* Eu3Fe5O12 [Ia-3d]: r2SCAN+D4 isotropic shear modulus 72.2 GPa, isotropic Young's modulus 187 GPa, isotropic Poisson's ratio 0.299, elastic constant C11 258 GPa, elastic constant C12 104 GPa, elastic constant C13 104 GPa [observed: shear modulus = 74.5 GPa (garnet, 298 K, Hill average of single-crystal stiffnesses), Young's modulus = 192.6 GPa (garnet, 298 K, Hill average of single-crystal stiffnesses), Poisson's ratio = 0.293 (garnet, 298 K, Hill average of single-crystal stiffnesses), C11 = 251 GPa (ultrasonic velocities), C12 = 107 GPa (garnet, single crystal, 300 K)]
* AlB2-type hafnium diboride [P6/mmm]: PET-OMATPES (a learned potential that was trained on r2SCAN), at its own relaxed structure and not DFT's energy of formation -1.08 eV per atom [observed: formation enthalpy = -326.4 kJ/mol]
* rutile plumbic oxide: optB88-vdW volume 14.7 Å³ per atom [observed: volume = 13.88 Å³/atom (diffraction)]
* dithallium trioxide [Ia-3]: HSE06 hybrid DFT calculated band gap 0.28 eV [observed: band gap = 1.4 eV (degenerate n-type)]
* B1 caesium hydride: PBEsol, Reuss's bound at 300 K, on the crystal relaxed again in that bulk modulus 8 GPa [observed: bulk modulus = 8 GPa (powder, high-pressure X-ray diffraction)]
* K2EuGeSe5 [P21/c]: HSEsol net moment 0.78 μB per atom
* high-temperature germanium disulphide, structure relaxed with r2SCAN+rVV10: DD-RSH-CAM with spin-orbit coupling calculated band gap 4.38 eV [observed: GeS2 (amorphous): optical gap = 3.07 eV]
* TlSe-type thallium monosulfide: DFT (PBE) calculated least direct gap 1.05 eV [observed: TlS (TlS II, α-NaFeO2 type, R-3m): optical gap = 1.0 eV (298 K, metastable high-pressure phase, measured at ambient pressure; approximate, ±0.1 eV, optical absorption)]
* Cu3SbSe4 [I-42m]: AM05 bulk modulus 66 GPa
* KAg2PS4 [I-42m]: r2SCAN meta-GGA cohesive energy 3.31 eV per atom
* half-Heusler HfNiSn [F-43m]: DFT (PBE) bulk modulus 127 GPa
* 1T-chromium ditelluride: DFT-LDA volume 23.4 Å³ per atom